DFT results

Calculations on La3FeAl2O9 in P4/mmm (-3% biaxial strain in the (001) plane, other dimensions held) with DFT (PBEsol) (remark: doubtful) yield a magnetic moment of 0.15 μB/atom.
With SevenNet-l3i5 (machine-learned potential), we obtain for Hg4S3Se in P3m1 a bulk modulus of 47 GPa.
Calculations on ordered ZrS1.5Te0.5 in P3m1 with rev-vdW-DF2 yield a volume of 24.1 Å³/atom.
With DFT (PBE), we obtain for InGa5P6 in Cm (biaxial ε_∥ = +1.5%, (001) plane) a lowest optical phonon at the zone centre (negative if imaginary) of 60.50 cm⁻¹.
Calculations on VPt3Te8 in P2/m with SevenNet-l3i5 (machine-learned potential) (remark: doubtful: it includes the strain energy of another functional's geometry) yield a formation energy of -0.35 eV/atom.
With DFT (PBE), we obtain for P2MoO8 in Pnnm a formation energy of -1.94 eV/atom.
Calculations on Ni5Ge2Si3 in P4/mmm with DFT (PBEsol) yield a formation energy of -0.29 eV/atom.
Calculations on PtTe2 in P-3m1 (-1% biaxial strain in the (10-10) plane) with DFT (PBE) yield a lattice constant c of 5.329 Å, a density of 9.743 g/cm³, a mean distance to the nearest neighbour of 2.717 Å, a shortest distance from Pt to its first shell of neighbours of 2.717 Å, a longest distance from Pt to its first shell of neighbours of 2.728 Å and a strain normal to the (10-10) plane of 0.591 %. When unstrained PtTe2 (CdI2 type (C6), P-3m1) is measured, a = 4.01, c = 5.2 Å. When unstrained PtTe2 (CdI2 type, P-3m1) is measured, the density is 9.8 g/cm³ (single crystal, slightly Pt-deficient, trace S, hydrostatic weighing).
With r2SCAN meta-GGA, we obtain for Ba3Co2O5 in Immm a largest spin moment on one atom of 2.490 μB.
With PBE+SOC, we obtain for an isolated sheet of Sc2SSeTe a hole mass (harmonic mean over directions) of 0.158 m_e.
With DFT (PBEsol), we obtain for HfZr2CN2 in P-3m1 (on the lattice of HfNb2CN2) a resistivity times mean free path, ρλ (along c) of 9.521 10⁻¹⁶ Ω m².
Calculations on an isolated sheet of boron monophosphide with revPBE+D3(BJ) yield an ionization potential of 5.13 eV.
With r2SCAN meta-GGA, we obtain for wurtzite CdS in P63mc an electron effective mass of 0.16 m_e. In experiments on it, the electron mass is 0.21 m_e (hexagonal).
With PBE+SOC, we obtain for an isolated sheet of ordered In0.5Ga0.5Te (remark: doubtful) an electron affinity of 3.64 eV.
With rev-vdW-DF2, we obtain for a sheet of Pt2SSe3 (remark: doubtful) an electron affinity of 4.28 eV.
Calculations on an isolated sheet of tantalum(IV) selenide (biaxial strain ε_∥ = +2%) with DFT (PBE) yield a lowest optical phonon at the zone centre (negative if imaginary) of 125.6 cm⁻¹.
Calculations on 1T-tin(IV) selenide in P-3m1 (-1.5% equibiaxial strain in (0001), other strain components zero) with PBE+D3(BJ) yield a mean distance to the nearest neighbour of 2.714 Å, a shortest distance from Sn to its first shell of neighbours of 2.714 Å and a longest distance from Sn to its first shell of neighbours of 2.714 Å.
With r2SCAN+SOC, we obtain for NbWAl6 in P4/mmm a density of states within about 0.2 eV of the Fermi level of 0.395 states/eV per atom.
Calculations on In2GaAlS6 in P-6m2 with DFT-LDA yield a volume of 20.2 Å³/atom.
With PBE+D3(BJ), we obtain for MoWS4 in P-6m2 (-0.5% biaxial strain in the (0001) plane) a calculated smallest direct gap of 1.604 eV. In experiments on unstrained Mo0.5W0.5S2 (alloy, 2H, P63/mmc), the smallest direct gap is 1.94 eV (80 K, reflectance spectroscopy).
With r2SCAN meta-GGA, we obtain for Cu2CdSnO4 in P-3m1 (biaxial ε_∥ = +0.8%, (11-20) plane) a strain normal to the (11-20) plane of -0.919 %.
Calculations on an isolated sheet of SnPtS4 with TPSS yield an ionization potential of 6.22 eV.
With DFT (PBE), we obtain for Li2MnV3O8 in R3m (at 4 gigapascals) a lattice constant a of 5.749 Å, a lattice constant c of 14.62 Å, a density of 4.163 g/cm³, a mean distance to the nearest neighbour of 1.930 Å, a shortest distance from Li to its first shell of neighbours of 1.897 Å and a longest distance from Li to its first shell of neighbours of 2.077 Å.
Calculations on L12 Pd3Sn in Pm-3m with MACE-MPA-0 (machine-learned potential) yield a volume of 16.7 Å³/atom. In experiments on it, the volume is 15.71 Å³/atom (diffraction).